According to r2SCANh, Ga2Al4P3As3 in #156 has an average volume per atom of 21.5 Å^3/atom.

According to OFR2, PtO in #84 has a density of electronic states g(E) within roughly 0.4 eV on either side of the Fermi level of 0.364 states/eV per atom.

According to DFT-PBEsol, CdSnO3 in R-3 (at 10 GPa) (remark: doubtful) has a harmonic mean of the directional hole effective masses of 2.411 m0.

According to DFT-PBEsol, AgCu4CoSn2 in #25 has a net spin moment of 0.07 μ_B/atom.

According to DFT-PBEsol, Ga2S3 in #167 has an average volume per atom of 18.0 Å^3/atom. When Ga2S3 (Cc) is measured, the volume is 21.34 Å³/atom (294 K, diffraction).

At the LAK level, Os2Fe4GaSn in Amm2 (+1.2% biaxial strain in the (010) plane) shows a net spin moment of 1.61 μ_B/atom.

According to r2SCAN+D3(BJ), NbTaS2Se2 in #12 has a crystal density of 6.593 g/cm^3, a nearest-neighbor distance averaged over all atoms of 2.509 Å, an a of 13.57 Å, a b of 3.426 Å, a c lattice constant of 5.922 Å and an angle between the a and c axes of the conventional cell of 114.8 deg.

According to DFT-r2SCAN, La8As4Sb3P in #139 (+3% [001] uniaxial strain) has an a of 8.906 Å, a c lattice constant of 13.03 Å, a crystal density of 5.807 g/cm^3, a nearest-neighbor distance averaged over all atoms of 3.126 Å, a shortest P nearest-neighbour distance of 3.056 Å and a first-shell P bond distance (max.) of 3.191 Å.

According to DFT-HSE06, Sr2Ca2AsBiO in #107 ((110) plane strained biaxially by +3%) (remark: doubtful) has a k at 589 nm of 0.194.

According to DFT-r2SCAN, ZrNiGa in #189 (at the lattice parameters of TiNiGa) has a calculated energy gap of 0.00 eV.

At the PET-MAD-S 1.6 (machine-learned potential) level, SrPbSn2O6 in #121 ((100) plane strained biaxially by +3%) shows an E_strain of 20.45 meV/atom and a mean in-plane stress (negative in compression) of 7.764 GPa.

At the MACE-MPA-0 (machine-learned potential) level, Mo8Ni in #139 shows an average volume per atom of 15.2 Å^3/atom.

At the HISS level, Co7Ni5 in Pmm2 (remark: doubtful: the cell isn't fully relaxed) shows an average volume per atom of 12.1 Å^3/atom.

According to DFT-r2SCAN, Ca2FeO3Cl in P4/nmm has an a of 3.836 Å, a c lattice constant of 13.71 Å, a crystal density of 3.614 g/cm^3, a nearest-neighbor distance averaged over all atoms of 2.183 Å, a shortest O nearest-neighbour distance of 1.883 Å and a first-shell O bond distance (max.) of 1.946 Å. Experiment gives it a = 3.848, c = 13.65 Å (diffraction).

According to DFT-HSE06, Ga5NPAs3 in #1 (ordering with Cm symmetry, 42% of pairs unlike) has an average volume per atom of 19.6 Å^3/atom.

According to DFT-PBEsol, Sr3Cu2Zn2As4 in #164 has an average volume per atom of 21.8 Å^3/atom.

At the DFT-r2SCAN level, YWAs3 in #11 shows an average volume per atom of 30.1 Å^3/atom.

According to SevenNet-l3i5+D3(BJ) (machine-learned potential), Au2Bi2O2SSe in #99 has a frequency of the lowest Γ-point optical mode (negative values denote imaginary frequencies) of -113.8 1/cm.

According to r2SCAN+rVV10, MnRuCl6 in #12 (at the lattice parameters of MnRuBr6) has a calculated energy gap of 0.31 eV.

According to DFT-r2SCAN, Ag2CuNTe4 in I-4 has an average volume per atom of 25.3 Å^3/atom.

At the LAK level, TiPtRu2Si4 in #6 (remark: doubtful: it includes the strain energy of another functional's geometry) shows an enthalpy of formation of -0.57 eV per atom.

At the rVV10 level, C6H14N2O10 in P-1 (remark: doubtful) shows a harmonic mean of the directional hole effective masses of 3.316 m0.

According to r2SCAN+D3(BJ), Hf4Ta4TeSe3 in #107 (remark: doubtful) has a single-crystal elastic constant C12 of 31.06 GPa.

According to DFT (LDA), RuCu2 in #164 (remark: doubtful: it includes the strain energy of another functional's geometry) has an enthalpy of formation of 0.23 eV per atom.